Calculations on CuIn<sub>5</sub>S<sub>8</sub> in F-43m with r²SCAN (remark: without LO-TO splitting) yield a highest Γ-point phonon frequency of 361 cm-1. As measured, CuIn5S8 (thiospinel, F-43m) has a highest zone-centre phonon of 360 cm⁻¹ (film, 300 K, Raman).

Calculations on beta-TiPt with r²SCAN yield a spectral width of the hyperbolic region of 0.00 eV, a CIELAB chroma of 12, a CIE L* of 64, a CIELAB red–green component of 12, a b* of 0.00 and a plasma energy (minimum over polarisation directions) of 6.28 eV.

Calculations on LiHo<sub>2</sub>Al in Fm-3m with PBEsol, at 300 K with vibrations yield a V(300 K) from PBEsol including phonons of 23.22 A^3/atom.

Calculations on La<sub>4</sub>Lu in Immm with PBEsol with the coupling to phonons yield a linear specific heat coefficient of 41.90 mJ/(mol K²).

With r2SCAN+rVV10, we obtain for BaPbHf2S6 in Pmn21 a formation energy from the elements of -1.74 eV/atom.

With HSE06, we obtain for YGeSbO<sub>6</sub> in Cm a calculated minimum direct band gap of 4.94 eV, a theoretical density of 5.54 g/cm3 and a signed distance to the hull of all other phases (positive above) of 75 meV atom⁻¹.

With r²SCAN, we obtain for ErMgGa in P-62m a mean atomic volume of 21.8 A^3/atom.

With r²SCAN, we obtain for ScCo in Pm-3m an a* − b* of -2.

With HSE06, we obtain for Y<sub>2</sub>SiO<sub>4</sub>Se in Pbcm a calculated energy band gap of 3.59 eV.

Calculations on Ag<sub>3</sub>SbS<sub>3</sub> in P2<sub>1</sub>/c with r²SCAN yield a DOS effective mass of electrons m<sub>de</sub> of 0.84 m₀, an electron effective mass in the lightest direction of 0.46 m₀, an effective electron mass m<sub>n</sub>* in the direction of largest mass of 1.08 m₀, a CB to CB+1 separation ΔE at the CBM k-point of 0.42 eV, a valence-band DOS effective mass of 2.80 m₀ and a hole effective mass in the lightest direction of 0.97 m₀.

With HSE06, we obtain for rhombohedral double perovskite Ba<sub>2</sub>BiSbO<sub>6</sub> (remark: without LO-TO splitting) a highest Γ-point phonon frequency of 700 cm-1.

Calculations on SrPb<sub>2</sub>I<sub>6</sub> in P-31m with r2SCAN+rVV10 yield a mean atomic volume of 43.4 A^3/atom.

With r²SCAN, we obtain for Ac2Th2O6Te in I4/mmm a formation energy from the elements of -3.75 eV/atom.

With r²SCAN, we obtain for Li<sub>2</sub>UO<sub>4</sub> in C2/m a calculated minimum direct band gap of 2.23 eV.

Calculations on CaLaH5 in R-3m with r²SCAN yield a formation energy from the elements of -0.65 eV/atom.

With r²SCAN, we obtain for Cs<sub>2</sub>Lu<sub>2</sub>Sn<sub>3</sub>O<sub>10</sub> in Cmcm a mean atomic volume of 19.4 A^3/atom.

With r2SCAN+rVV10, we obtain for CsTaSeF<sub>4</sub> in P4 a calculated minimum direct band gap of 3.89 eV.

Calculations on Ca<sub>4</sub>SbBr<sub>5</sub> in C2/m with r2SCAN+rVV10 with independent particles and HSE06's gap yield an independent-particle electronic dielectric constant of 4.14, a spread in the absorption edge across light polarizations of 1.19 eV, a theoretical maximum solar cell efficiency for a film 500 nm thick of 20.1 % and an absorption coefficient at 589 nm of 3.82 per μm.

With r2SCAN+rVV10, we obtain for LiAs3O4Cl2 in P1 a formation energy from the elements of -1.39 eV/atom.

Calculations on CeThN<sub>2</sub>Te in Cmmm with HSE06 yield a calculated energy band gap of 1.62 eV.

Calculations on Nb<sub>2</sub>Be<sub>2</sub>Ge in P4/mbm with a learned potential, which relaxed it where DFT didn't yield a MLFF-relaxed volume of 12.99 A^3/atom, a formation energy after relaxation with a machine-learned potential only of -0.269 eV/atom and an energy above hull after MLIP-only relaxation of 157 meV atom⁻¹.

With r2SCAN+rVV10, we obtain for Bi<sub>3</sub>IBr in C2/m an electron band mass of 0.25 m₀.

With r2SCAN+rVV10, we obtain for SeSBr2 in Cc an electron band mass of 2.31 m₀.

Calculations on TiVH<sub>3</sub> in P4/nmm (element: H) with PET-OMat, harmonic (on a structure that the potential relaxed and DFT didn't) yield a frequency of the softest zone-centre optic mode with a machine-learning interatomic potential (negative when imaginary) of 143 cm-1, a highest Γ-point phonon frequency without LO-TO splitting (machine-learning potential) of 1361 cm-1, a MLIP-predicted frequency of the softest cell-doubling mode (negative for an unstable mode) of 57 cm-1, a most negative phonon frequency (MLIP, 0 if no imaginary modes) of 0 cm-1, a MLIP maximum phonon frequency of 1409 cm-1 and an average vibrational frequency calculated with a machine-learned force field of 830 cm-1.